Calculated properties

compound & symmetry & system & method & remark & volume [Å³ per atom] & experiment \\
\hline
Ba4SeTe3 & Cmmm & - & GGA-PBEsol & - & 40.1 & - \\
Pd2B & Pnnm & +1% uniaxial strain along [001] & PET-OMat-S (machine-learned potential) & - & 13.0 & unstrained Pd2B (Pnnm): volume = 12.47 Å³/atom (diffraction) \\
Hg₂GeSiAs₄ & I4̄ & - & r²SCAN & - & 24.7 & - \\
Nb₂B₃ & Imm2 & - & GGA-PBEsol & - & 10.5 & - \\
AgLuSeTe & R3̄m & - & r2SCAN+SOC & - & 26.3 & - \\
PbCsBr₃ & I4/mcm & - & TPSS & - & 42.2 & PbCsBr3 (Pnma): volume = 39.83 Å³/atom (diffraction) \\
CrMo₂TaN₂ & P4mm & - & r²SCAN & - & 11.9 & - \\
AgNiCo & I4mm & - & HSE & doubtful: the cell isn't fully relaxed & 14.0 & - \\